Calculated properties

Calculations on Li substituting for Ga (site 2 of 3) in Fe2Ga3Al3 in P2/m (1 in 12) with GGA-PBE yield a lattice parameter a of 6.290 Å, a unit-cell parameter b of 6.342 Å, a c-axis length of 6.385 Å, a mean dopant–neighbour distance over the 2 closest atoms of 2.571 Å and a relative variation of the volume per atom of -0.383 %.
With GGA-PBEsol, we obtain for a magnesium-on-silicon substitution (MgSi) (site 4 of 4) in ordered Ge0.2Si0.8 in R-3m (Mg doping level: 4.17%) a lattice parameter a of 3.906 Å, a c-axis length of 47.52 Å, a mean dopant–neighbour distance over the 4 closest atoms of 2.552 Å and a relative variation of the volume per atom of 1.903 %.
Calculations on a hafnium-on-titanium substitution (HfTi) in FeB-type titanium monoboride (Hf doping level: 25%) with GGA-PBEsol yield a lattice parameter a of 6.176 Å, a unit-cell parameter b of 3.081 Å, a c-axis length of 4.629 Å, a mean dopant–neighbour distance over the 7 closest atoms of 2.453 Å and a relative variation of the volume per atom of 5.843 %.
Calculations on InTe in I4/mcm (under +1% of biaxial strain in the (001) plane) with GGA-PBEsol yield a lattice parameter a of 8.416 Å and a c-axis length of 6.998 Å. In the lab, unstrained InTe (TlSe type, tetragonal, I4/mcm) shows a = 8.437, c = 7.139 Å.
Calculations on an aluminum-on-silicon substitution (AlSi) in ScNbSi in Fmmm (Al doping level: 12.5%) with r²SCAN yield a lattice parameter a of 5.180 Å, a unit-cell parameter b of 8.856 Å, a c-axis length of 9.324 Å, a mean dopant–neighbour distance over the 10 closest atoms of 2.746 Å and a relative variation of the volume per atom of 1.060 %.
With GGA-PBEsol, we obtain for Ga5AlP2As4 in Pm a lattice parameter a of 6.847 Å, a unit-cell parameter b of 3.954 Å, a c-axis length of 9.678 Å and a cell angle beta (conventional cell) of 90.01 °.
With GGA-PBEsol, we obtain for ZrSiN2F2 in Fdd2 a lattice parameter a of 6.059 Å, a unit-cell parameter b of 9.808 Å, a c-axis length of 9.582 Å, a crystal density of 4.324 g/cm^3, a ⟨dNN⟩ of 1.756 Å and a smallest interatomic separation of 1.662 Å.
With GGA-PBE, we obtain for TiVO4 in P21/m a lattice parameter a of 5.879 Å, a unit-cell parameter b of 3.710 Å, a c-axis length of 9.011 Å, a crystal density of 2.752 g/cm^3, a ⟨dNN⟩ of 1.796 Å and a cell angle beta (conventional cell) of 91.41 °.
Calculations on CuAu-ordered GaP0.5As0.5 with GGA-PBE yield a lattice parameter a of 3.978 Å and a c-axis length of 5.628 Å.
Calculations on hexagonal molybdenum ditelluride (at a (0001) biaxial strain of -2%) with rev-vdW-DF2 yield a lattice parameter a of 3.463 Å and a c-axis length of 14.21 Å. When unstrained MoTe2 (2H, P63/mmc) is measured, a = 3.53, c = 13.96 Å.
Calculations on rutile MgF2 in P42/mnm with GGA-PBEsol yield a lattice parameter a of 4.641 Å, a c-axis length of 3.064 Å, a crystal density of 3.135 g/cm^3, a ⟨dNN⟩ of 1.991 Å and a smallest interatomic separation of 1.991 Å. As measured, it has a = 4.621, c = 3.05 Å (sellaite, rutile type, 291 K, X-ray diffraction) and a density of 3.17 g/cm³ (ceramic, hot-pressed).
Calculations on strontium nickel tungstate in I4/m with GGA-PBEsol yield a lattice parameter a of 5.517 Å and a c-axis length of 7.914 Å. As measured, it has a = 5.564, c = 7.902 Å (292 K, powder XRD).